Computed values

At the HSE06 level, monoclinic lanthanum cobalt manganite shows a calculated energy gap of 2.67 eV.
According to HSE03, the (010) surface of R-niobium pentoxide (3.8 Å film) has a calculated energy gap of 4.02 eV. Experimentally, bulk Nb2O5 (phase not stated) has a band gap of 3.4 eV (approximate).
At the PBEsol level, the (11-20) surface of Br3 In1 Sn1 in R3c, no. 161 (4.0 Å film) shows a calculated energy gap of 2.87 eV.
At the HSE06 level, the (110) surface of CaHe2ZrF6 in Fm-3m (12.1 Å film) shows a calculated energy gap of 7.98 eV.
According to HSE06, the (010) surface of Mn1 O8 Sb2 Sn1 in Cmmm, no. 65 (10.2 Å film) (remark: not the ground state; doubtful) has a calculated energy gap of 0.73 eV.
According to HSE06, the (110) surface of B2 ScPt in Pm-3m (9.2 Å film) has a calculated energy gap of 0.00 eV. Measurements on bulk ScPt (CsCl type, Pm-3m) find a band gap of 0 eV (a metal, no gap).
According to HSE06, the (10-10) surface of Al1 Cr2 in P-3m1, no. 164 (7.0 Å film) has a calculated energy gap of 0.00 eV.
According to HSE06, the (10-10) surface of platinum monoboride in P-3m1, no. 164 (13.3 Å film) has a calculated energy gap of 0.00 eV.
At the HSE06 level, As1 Cl1 Sr2 in R-3m, no. 166 shows a calculated energy gap of 2.05 eV.
According to WC, the (0001) surface of Ag3Sn in P63/mmc (4.7 Å film) has a calculated energy gap of 0.00 eV. When bulk Ag3Sn (Pmmn) is measured, the band gap is 0 eV (a metal, no gap).
According to HISS, Ga3 In1 in I4/mmm, no. 139 has a calculated energy gap of 0.00 eV.
According to PBEsol, the (10-11) surface of Cu2 Ni1 Sn4 in R-3m, no. 166 (10.8 Å film) has a calculated energy gap of 0.00 eV.
At the HSE06 level, HfPd2Au in P4/mmm shows a calculated energy gap of 0.00 eV.
At the HSE06 level, the (10-10) surface of Sc3PtGa2Al3 in P-62m (11.5 Å film) shows a calculated energy gap of 0.00 eV.
At the HSE06 level, the (11-20) surface of MoAlN2 in P3m1 (9.0 Å film) shows a calculated energy gap of 0.00 eV.
At the PBEsol level, the (110) surface of thallium hexafluorogermanate in Fm-3m, no. 225 (9.0 Å film) shows a calculated energy gap of 4.72 eV.
At the HISS level, the (110) surface of Ni3 Ti5 in P4/mmm, no. 123 (8.4 Å film) shows a calculated energy gap of 0.00 eV.
At the HSE06 level, the (11-20) surface of TaCoNiSi3 in R3m (5.8 Å film) shows a calculated energy gap of 0.00 eV.
At the HSE06 level, the (010) surface of Co2 La2 Mg1 in C2/m, no. 12 (11.4 Å film) shows a calculated energy gap of 0.00 eV.
At the HSE06 level, Ge4 Ir1 Rh1 in I4_1/amd, no. 141 shows a calculated energy gap of 0.00 eV.
According to HSE06, the (001) surface of Cu1 Fe1 Pd3 in Cmcm, no. 63 (3.9 Å film) has a calculated energy gap of 0.00 eV.
According to HSE12s, the (010) surface of F1 La1 O3 Se1 in P2_1/m, no. 11 (14.7 Å film) (remark: doubtful: the cells may differ in a second way, such as a distortion that only some of them made, so their differences needn't come from the stated change) has a calculated energy gap of 5.79 eV.
At the r2SCAN level, Co1 Ru3 Sn6 Zr6 in P-6, no. 174 shows a calculated energy gap of 0.00 eV.
At the r2SCAN+rVV10 level, ZnTe in F-43m shows a calculated energy gap of 1.83 eV. When it is measured, the band gap is 2.26 eV (cubic, 300 K).
At the HSE06 level, As3 Ge2 Mg2 Sb1 in C2, no. 5 shows a calculated energy gap of 1.23 eV.
According to sX-LDA, a 2D slab of zirconium monotelluride in P4/nmm, no. 129 (1 layer) has a calculated energy gap of 0.00 eV.
According to B1WC, calcium plumbate in Fmmm, no. 69 has a calculated energy gap of 2.70 eV. In experiments on Ca2PbO4 (Pbam), the optical gap is 2.94 eV (from a Tauc plot, at an unstated temperature, by diffuse reflectance, on a powder).
At the HISS level, the (010) surface of Co1 Ga4 Ir1 Sc2 in Amm2, no. 38 (8.1 Å film) shows a calculated energy gap of 0.00 eV.
At the HSEsol level, the (100) surface of Ge2 Nb1 Ti2 in P4/mbm, no. 127 (6.8 Å film) shows a calculated energy gap of 0.00 eV.
At the r2SCAN+SOC level, the (010) surface of Zr2TiN2 in C2/m (9.2 Å film) shows a calculated energy gap of 0.00 eV.
According to LDA, the (010) surface of Be1 Se2 Zn1 in Pmc2_1, no. 26 (6.6 Å film) has a calculated energy gap of 2.38 eV.
According to HISS+SOC, the (100) surface of Sr5O4 in I4/m (8.2 Å film) (remark: doubtful: so small a gap may close between the k-points) has a calculated energy gap of 0.03 eV.